We ran DFT-PBEsol on Ga4AlSbAs4 (space group I-4m2) and found that its electron effective mass is 0.03 m_e.
When h-BN (space group P63/mmc) is calculated with rVV10, the computed band gap is 3.56 eV. Experiment gives BN (P63/mmc) a band gap of 6.4 eV (hexagonal, approximate).
When CdMg3S2Se2 (space group Cmm2) (+1.5% biaxial strain in the (001) plane) is calculated with DFT-PBEsol, the energy relative to the unstrained cell is 1.392 meV/atom and the mean in-plane stress, positive in tension is 0.614 GPa.
We ran DFT-PBEsol on Al4PAsSb2 (space group Cm) (+1% biaxial strain in the (100) plane) and found that its computed smallest direct gap is 0.343 eV.
We ran HSE06@PBE on Hf3ZrO8 (space group Amm2) (under uniaxial strain of +0.8% in the [100] direction) and found that its computed band gap is 6.33 eV.
We ran rev-vdW-DF2 on A15 triniobium germanide and found that its density of states within about 0.2 eV of the Fermi level is 1.405 states/eV per atom.
When Zn5STe4 (space group R3m) is calculated with DFT-PBEsol, the lattice constant a is 4.201 Å, the lattice constant c is 51.34 Å, the density is 5.519 g/cm³, the mean distance to the nearest neighbour is 2.533 Å, the shortest distance from Te to its first shell of neighbours is 2.596 Å and the longest distance from Te to its first shell of neighbours is 2.628 Å.
We ran DFT-PBE on Fe3CoB4 (space group Imm2) (+1% strain along the [100] axis, no transverse cell relaxation) and found that its density of states within about 0.2 eV of the Fermi level is 0.558 states/eV per atom, its spin polarisation near the Fermi level is -55.51 %, its largest spin moment on one atom is 1.647 μB, its energy relative to the unstrained cell is 0.992 meV/atom and its uniaxial stress, positive in tension is 4.291 GPa.
We ran mBJ on ScPb2NbO6 (space group Pmm2) (remark: doubtful) and found that its hole mass (harmonic mean over directions) is 0.706 m_e.
When Ti4Nb4C5 (space group Cm) (+3.6% (001) biaxial strain) is calculated with PET-OMat-S (machine-learned potential), the volume is 13.6 Å³/atom.
We ran DFT-PBEsol on HfTaN2 (space group P-6m2) (at 2 GPa) and found that its volume is 10.8 Å³/atom.
We ran BLYP on FeCdGa4Bi4 (space group C222) (4.5 GPa) and found that its density of states within about 0.2 eV of the Fermi level is 0.653 states/eV per atom.
We ran DFT (LDA) on Sc3GaO6 (space group R3) and found that its volume is 10.8 Å³/atom.
When NbTa5IrPt (space group Pmm2) ((100) biaxial strain, ε_∥ = +2%, ε_⊥ = 0) is calculated with DFT-r2SCAN, the mean distance to the nearest neighbour is 2.674 Å, the shortest distance from Ta to its first shell of neighbours is 2.577 Å and the longest distance from Ta to its first shell of neighbours is 3.216 Å.
When Na4SSe (space group P4/mmm) ((001) biaxial strain, ε_∥ = +2%, ε_⊥ = 0) is calculated with PBE0@PBE, the computed band gap is 3.77 eV.
When anatase TiO2 (space group I41/amd) (-1% biaxial strain in the (001) plane) is calculated with r2SCAN+D3(BJ), the energy relative to the unstrained cell is 2.190 meV/atom and the mean in-plane stress, positive in tension is -3.054 GPa.
We ran PW91 on LuBa2Cu3O6 (space group P4/mmm) and found that its computed band gap is 0.00 eV.
When HgZnSeTe (space group Pmm2) is calculated with DFT (LDA), the lowest optical phonon at the zone centre (negative if imaginary) is 27.11 cm⁻¹.
We ran DFT-PBE on Li8CoO6 (space group P63cm) (+2% strain along the [0001] axis, no transverse cell relaxation) and found that its largest spin moment on one atom is 0.706 μB.
When beta-HgS (space group F-43m) is calculated with DFT-PBEsol, the elastic Debye temperature is 165.4 K. Experiment gives HgS (phase not stated) a Debye temperature of 152 K (calorimetric, extrapolated to 0 K).
When SnGe7 (space group Cm) is calculated with PET-OMat-S (machine-learned potential), the volume is 25.5 Å³/atom.
When Mg2Cd3Zn3O8 (space group P3m1) (under uniaxial strain of +2.4% in the [0001] direction) is calculated with PBE0@PBE, the computed band gap is 2.35 eV.
When Hf2NbTiO8 (space group P-42m) is calculated with r2SCAN+rVV10, the largest spin moment on one atom is 0.763 μB.
We ran vdW-DF-C09 on Li3Bi (trilithium bismuthide) (space group P63/mmc) (under uniaxial strain of +1.6% in the [11-20] direction) and found that its volume is 21.5 Å³/atom.
When HfO2 (space group Pca21) is calculated with DFT-PBEsol, the volume is 10.9 Å³/atom. When HfO2 (P21/c) is measured, the volume is 11.53 Å³/atom (diffraction).
When GeC (germanium carbide) (space group P3m1) (-4.5% (0001) biaxial strain) is calculated with DFT-r2SCAN, the lowest optical phonon at the zone centre (negative if imaginary) is 59.00 cm⁻¹, the mean electronic relative permittivity is 7.260, the long-wavelength refractive index (mean over directions) is 2.694 and the birefringence (extraordinary less ordinary index) is 0.170.
We ran DFT-PBE on TaOS (space group Cmmm) and found that its formation energy is -1.67 eV/atom.
We ran DFT-PBEsol on Hf4WC5 (space group R-3m) and found that its volume is 11.7 Å³/atom.
We ran DFT-r2SCAN on ZrCrN2 (space group P-3m1) (remark: not the ground state) and found that its density of states within about 0.2 eV of the Fermi level is 0.245 states/eV per atom, its mean Fermi velocity is 5.272 10⁵ m/s, its spin polarisation near the Fermi level is 21.52 % and its largest spin moment on one atom is 2.287 μB.
When InGaAlAs3 (space group P3m1) is calculated with DFT-PBEsol, the shear modulus (Hill average) is 34.29 GPa, the Young's modulus (Hill average) is 87.37 GPa, the elastic constant C11 is 115.8 GPa, the elastic constant C12 is 41.77 GPa, the elastic constant C13 is 34.40 GPa and the elastic constant C33 is 127.2 GPa.
We ran rev-vdW-DF2 on Si3C2 (space group R3m) (-4.5% (0001) biaxial strain) and found that its density of states within about 0.2 eV of the Fermi level is 0.124 states/eV per atom, its energy relative to the unstrained cell is 45.20 meV/atom and its mean in-plane stress, positive in tension is -16.89 GPa.
We ran PBE+D3(BJ) on Sn2S3Se (space group P21/m) and found that its lattice constant a is 6.421 Å, its lattice constant b is 3.713 Å, its lattice constant c is 11.73 Å, its density is 4.901 g/cm³, its mean distance to the nearest neighbour is 2.607 Å and its β of the conventional cell is 90.06 °.